DFT results

With AM05, we obtain for orthorhombic dicopper tin trisulfide(100) (Cmc21, No. 36) (11.4 Å thick film) an ionization potential (IP) of 4.93 eV. Experiment gives Cu2SnS3 (Cc) an ionisation energy of 5.18 eV (powder, photoemission yield spectroscopy).